Calculated properties

Ge<sub>2</sub>Si<sub>4</sub>C (Cm) (-1% biaxial strain in the (010) plane) was studied in GFN1-xTB (tight binding), where its calculated E<sub>gap</sub> equals 0.00 eV.

ordered AlP<sub>0.5</sub>As<sub>0.5</sub> (R3m) (-1% uniaxial strain along [1-100]) was studied in DFT (PBEsol), where its calculated E<sub>gap</sub> equals 1.14 eV.

OsPAs (Pmn21) (at 2 GPa) was studied in HSEsol, where its calculated E<sub>gap</sub> equals 1.37 eV.

HfWN<sub>2</sub> (P-3m1) was studied in DFT (PBE), where its calculated E<sub>gap</sub> equals 0.00 eV.

Within HSE06@PBE, MgZn<sub>2</sub>Te<sub>3</sub> (P3m1) is found to have a calculated E<sub>gap</sub> of 2.19 eV.

Li2HCl (R-3m) (+3% uniaxial strain along [1-100]) was studied in PBE0@PBE, where its calculated E<sub>gap</sub> equals 5.46 eV.

LaLuAl<sub>2</sub>O<sub>6</sub> (P-3m1) (+2.25% biaxial strain in the (11-20) plane) was studied in HSE06@PBE, where its calculated E<sub>gap</sub> equals 5.06 eV.

Within DFT (PBE), ordered Ga<sub>0.5</sub>Al<sub>0.5</sub>Sb (R3m) is found to have a calculated E<sub>gap</sub> of 0.16 eV.

NiCu<sub>2</sub>Al (F-43m) (at 1.5 GPa) was studied in WC, where its calculated E<sub>gap</sub> equals 0.00 eV.

In the lab, PrO2 (Fm-3m) shows a band gap of 2.0 eV (fluorite, powder, diffuse reflectance). fluorite PrO2 (Fm-3m) was studied in HSE03, where its calculated E<sub>gap</sub> equals 0.00 eV.

ordered Sc<sub>0.6</sub>Al<sub>0.4</sub>N (C2/m) was studied in WC, where its calculated E<sub>gap</sub> equals 0.51 eV.

When unstrained SnS2 (P-3m1) is measured, the band gap is 2.31 eV. berndtite (tin disulfide) (P-3m1) (-1.2% biaxial strain in the (0001) plane) was studied in vdW-DF-cx, where its calculated E<sub>gap</sub> equals 1.25 eV.